Simulation summary

compound	space group	case	method	remark	result	experimental value
Hf6InGaN	P3m1, No. 156	-	r²SCAN	-	density of states within about 0.2 eV of the Fermi level 0.823 states/eV per atom	-
GeSeTe	-	ultrathin sheet	r²SCAN	-	density of states within about 0.2 eV of the Fermi level 0.440 states/eV per atom	-
NiCu4Ag4	I4/mmm, No. 139	-	r²SCAN	-	density of states within about 0.2 eV of the Fermi level 0.321 states/eV per atom	-
MnCo2Al4	R-3m, No. 166	-	mBEEF	-	density of states within about 0.2 eV of the Fermi level 0.384 states/eV per atom; spin polarisation near the Fermi level -21.96 %; largest spin moment on one atom 3.186 μB	-
Au2CoSn	Fm-3m, No. 225	-	GGA-PBEsol	not the ground state; doubtful	density of states within about 0.2 eV of the Fermi level 1.149 states/eV per atom	-
NiAlSn	I4mm	-	GGA-PBEsol	-	density of states within about 0.2 eV of the Fermi level 0.529 states/eV per atom; mean Fermi velocity 7.407 10⁵ m/s	-
NbMo2Se4Te2	P-6m2, No. 187	uniaxially strained by +1.6% along [11-20]	TM	-	density of states within about 0.2 eV of the Fermi level 0.418 states/eV per atom; spin polarisation near the Fermi level 0.75 %; largest spin moment on one atom 0.197 μB	-
Sr4Ga2Ge2BiAs	Pm, No. 6	in the Sr4Al2Ge2BiAs lattice	WC	-	density of states within about 0.2 eV of the Fermi level 0.268 states/eV per atom	-
MnPd3Zn4	P4/mmm	-	TASK	-	density of states within about 0.2 eV of the Fermi level 0.368 states/eV per atom; spin polarisation near the Fermi level -10.21 %; largest spin moment on one atom 3.993 μB	-
TiPt2SSe5	P3m1	+3% biaxial strain in the (0001) plane	HSE06+D3(BJ)	-	density of states within about 0.2 eV of the Fermi level 0.106 states/eV per atom	-
WAg3	Pm-3m, No. 221	-	r2SCAN+rVV10	-	density of states within about 0.2 eV of the Fermi level 2.082 states/eV per atom; mean Fermi velocity 1.826 10⁵ m/s	-
Hf4Fe3Co	Pmmm	-	GGA-PBEsol	-	density of states within about 0.2 eV of the Fermi level 0.618 states/eV per atom; spin polarisation near the Fermi level 38.92 %; largest spin moment on one atom 0.538 μB; magnetocrystalline anisotropy (positive for an easy axis) 0.001 meV/atom; magnetocrystalline anisotropy per volume (positive for an easy axis) 0.014 MJ/m³; orbital moment of the most magnetic element 0.037 μB	-
Fe3Mn2Ni5	P3m1	-	r²SCAN	-	density of states within about 0.2 eV of the Fermi level 0.805 states/eV per atom; spin polarisation near the Fermi level -42.00 %; largest spin moment on one atom 3.234 μB	-
TaPt6Pb	P4/mmm, No. 123	-	GGA-PBEsol	-	density of states within about 0.2 eV of the Fermi level 0.546 states/eV per atom; shear modulus (Hill average) 57.79 GPa; Young's modulus (Hill average) 159.6 GPa; elastic constant C11 325.2 GPa; elastic constant C12 189.4 GPa; elastic constant C13 173.8 GPa	-
YAu4Ga	Cmmm, No. 65	in the YCu4Ga lattice	HSE	-	density of states within about 0.2 eV of the Fermi level 0.324 states/eV per atom	-
bismuth phosphide	C2/m, No. 12	at a pressure of 0.5 GPa	r²SCAN	-	density of states within about 0.2 eV of the Fermi level 0.227 states/eV per atom; mean Fermi velocity 10.06 10⁵ m/s	-
Ba4O3	R-3m	at 2 GPa	SCAN+rVV10	-	density of states within about 0.2 eV of the Fermi level 0.352 states/eV per atom	-
WCo4	I4/m, No. 87	-	r2SCAN+rVV10	-	density of states within about 0.2 eV of the Fermi level 0.737 states/eV per atom; spin polarisation near the Fermi level -67.20 %; largest spin moment on one atom 1.473 μB	-
niobium disulfide	R-3m, No. 166	uniaxially strained by -3% along [11-20]	SCAN+rVV10	-	density of states within about 0.2 eV of the Fermi level 0.547 states/eV per atom; mean Fermi velocity 4.797 10⁵ m/s	-
UIr3B2	P6/mmm	-	HSE	-	density of states within about 0.2 eV of the Fermi level 0.208 states/eV per atom; spin polarisation near the Fermi level 2.26 %; largest spin moment on one atom 2.029 μB	-
YLuBi2	P4/mmm, No. 123	in the YUBi2 lattice	HSEsol	-	density of states within about 0.2 eV of the Fermi level 0.087 states/eV per atom	-
Co5Ga4Al	P4/mmm	-1.5% uniaxial strain along [110]	HSE12s+SOC	doubtful: the cells may be in different spin or electronic states, so their differences needn't come from the stated change	density of states within about 0.2 eV of the Fermi level 0.240 states/eV per atom	-
Rh2CoNiAl4	P4/mmm	-	GGA-PBEsol	-	density of states within about 0.2 eV of the Fermi level 0.410 states/eV per atom	-
Heusler MnCo2Ge	-	biaxial ε∥ = +1%, (111) plane	HSE	-	density of states within about 0.2 eV of the Fermi level 0.552 states/eV per atom; spin polarisation near the Fermi level -43.61 %; largest spin moment on one atom 3.715 μB; energy relative to the unstrained cell 1.546 meV/atom; mean in-plane stress, positive in tension 0.783 GPa	unstrained MnCo2Ge (Fm-3m): ordered moment = 3.25 μB (for Mn, XMCD)